DFT results

Q: What does MACE-MPA-0 (machine-learned potential) give for GaAlP2O8 in C2, no. 5 (2/2 SL)?
A: The volume is 15.8 Å³ per atom.

Q: What does DFT (PBE) give for Bi2AlRuO6 in R3 (2 + 2 superlattice) (remark: doubtful: the gap is so narrow that the bands may be crossed or inverted)?
A: The theoretical band gap is 0.02 eV.

Q: What does DFT (PBE) give for AgCuTa2S4 in P3m1, no. 156 (1/1 SL)?
A: The volume is 17.4 Å³ per atom.

Task: estimate the DFT (PBE) result for Li4BaNaSi2 in P21/m (2 + 2 superlattice).
Answer: formation energy -0.15 eV per atom

Task: estimate the DFT (PBEsol) result for Sn2KCsP2 in P3m1, no. 156 (1/1 SL).
Answer: volume 30.6 Å³ per atom

Task: estimate the DFT (LDA) result for a nanosheet of WS2 (2L, parallel orientation, S eclipsing S).
Answer: ionization potential 5.75 eV

Task: estimate the PBE0 result for CsSnI2Br perovskite in P4/mmm.
Answer: theoretical band gap 1.33 eV
As measured, CsSnI2Br (phase not stated) has an optical gap of 1.37 eV (Tauc plot).

Task: estimate the PBE+D3(BJ) result for a sheet of MoSeTe (two layers, turned 180°, Se over Mo) (remark: doubtful).
Answer: electron affinity 3.42 eV

Task: estimate the vdW-DF-C09 result for ordered Pt3Sb0.5As0.5 in P4/nmm, no. 129 (2/2 SL) (remark: doubtful: it includes the strain energy of another functional's geometry).
Answer: formation energy -0.04 eV per atom

Task: estimate the DFT (PBE) result for Al2SbAs in Pmn21 (2 + 2 superlattice).
Answer: density 3.895 g/cm³, mean distance to the nearest neighbour 2.533 Å, lattice constant a 4.232 Å, lattice constant b 8.479 Å, lattice constant c 5.956 Å and mean distance from Sb to its 4 nearest neighbours 2.673 Å

Q: What does DFT (LDA) give for a nanosheet of GeSb2Se4 (parallel-stacked bilayer, Se on top of Ge) (remark: doubtful)?
A: The work function is 5.83 eV.

Q: What does DFT (LDA) give for a nanosheet of VTe2 (2L, parallel orientation, Te eclipsing Te)?
A: The largest spin moment on one atom is 0.629 μB and the binding energy of the two layers is 0.107 J/m².

Q: What does rSCAN give for SnPdCuAg in Pmn21, no. 31?
A: The density of states within about 0.4 eV of the Fermi level is 0.343 states/eV per atom.

Q: What does DFT (PBEsol) give for a sheet of SiTe2 (two layers, turned 180°, Te over Si)?
A: The density of states within about 0.2 eV of the Fermi level is 0.468 states/eV per atom.

Task: estimate the PET-OMat-S (machine-learned potential) result for SnGe3Te2Se2 in R3m, no. 160 (2/2 SL).
Answer: bulk modulus 31 GPa

Task: estimate the DFT (PBE) result for Nb2Zr2TaHfN6 in P3m1, no. 156 (2/2 SL).
Answer: formation energy -1.33 eV per atom

Q: What does PET-OMat-S (machine-learned potential) give for NiFeSeTe in P3m1, no. 156 (1/1 SL)?
A: The formation energy is -0.05 eV per atom.

Task: estimate the DFT (PBEsol) result for K2ClBr in R-3m.
Answer: mean electron effective mass 0.39 electron masses

Q: What does rSCAN give for a sheet of NiBr2 (two layers, turned 180°, Br over a deeper Br)?
A: The electron affinity is 4.92 eV.

Q: What does DFT (r2SCAN) give for RhPdCu6N2 in P4/mmm, no. 123 (1/1 SL)?
A: The theoretical band gap is 0.00 eV.

Q: What does LAK give for NiPdMnFe in Pmmm, no. 47?
A: The density of states within about 0.4 eV of the Fermi level is 0.503 states/eV per atom, the spin polarisation near the Fermi level is -51.60 % and the largest spin moment on one atom is 3.793 μB.

Q: What does DFT (PBEsol) give for FePt2Cu in P4/mmm (remark: not the ground state)?
A: The net magnetic moment is 1.02 μB per atom.

Q: What does PBE+D3(BJ) give for MoNbS4 in P-6m2, no. 187?
A: The formation energy is -1.09 eV per atom.

Q: What does DFT (LDA) give for Zn4TeSeS2 in Pm, no. 6 (2/2 SL)?
A: The hole mass (harmonic mean over directions) is 0.307 m_e.

Q: What does PBE+D3(BJ) give for HfSSe in P63mc, no. 186?
A: The density is 7.047 g/cm³, the mean distance to the nearest neighbour is 2.595 Å, the lattice constant a is 3.567 Å, the lattice constant c is 12.38 Å and the mean distance from Hf to its 6 nearest neighbours is 2.620 Å.

Task: estimate the SCAN result for VNbO4 in Cmmm, no. 65 (1/1 SL).
Answer: density of states within about 0.4 eV of the Fermi level 0.300 states/eV per atom, spin polarisation near the Fermi level 76.37 % and largest spin moment on one atom 1.605 μB

Task: estimate the DFT (LDA) result for a nanosheet of CoI2 (two stacked monolayers, same orientation, iodine above deeper-lying iodine).
Answer: work function 4.76 eV

Task: estimate the DFT (PBEsol) result for CrTaTi2C2 in P63/mmc, no. 194.
Answer: net magnetic moment 0.36 μB per atom

Task: estimate the r2SCAN+rVV10 result for Co3SiGe in P-6m2, no. 187 (1/1 SL).
Answer: net magnetic moment 0.52 μB per atom

Task: estimate the MACE-MPA-0 (machine-learned potential) result for FePdNi2 in P4/mmm.
Answer: bulk modulus 186 GPa

Task: estimate the DFT (PBE) result for ScGaIn2O6 in P-3m1 (2 + 2 superlattice).
Answer: theoretical band gap 1.80 eV

Q: What does DFT (PBE) give for Ir?
A: The volume is 14.5 Å³ per atom.
Experiment gives Ir (Fm-3m) a volume of 14.15 Å³/atom (diffraction).